Calculated properties

SevenNet-l3i5 (machine-learned potential) gives SnPbO3 (C2/m) a V/N of 16 Å^3/atom. Experimentally, SnPbO3 (Fd-3m) has a volume of 15.39 Å³/atom (diffraction).
DFT (PBEsol) predicts that SnNiBa (P213) has a V/N of 27 Å^3/atom.
MS-B86bl gives rock-salt InAs (Fm-3m) a V/N of 23 Å^3/atom. As measured, InAs (F-43m) has a volume of 27.79 Å³/atom (diffraction).
r2SCAN meta-GGA predicts that ordered Cs0.5K0.5VN2 (I-4m2) has a V/N of 18 Å^3/atom.
PET-OMat-S (machine-learned potential) predicts that Ba3Sr5Ca2Zn2 (Imm2) has a V/N of 46 Å^3/atom.
DFT (PBEsol) gives ordered Hf0.5Zr0.5Ta0.5Nb0.5Sn (C2) a V/N of 21 Å^3/atom.
PET-OMat-S (machine-learned potential) gives MgSr2Ba (P4mm) a V/N of 49 Å^3/atom.
DFT (PBEsol) predicts that AlReMn (I4mm) (remark: doubtful: it relaxed to a cell whose proportions differ from the given one's by over 8%) has a V/N of 13 Å^3/atom.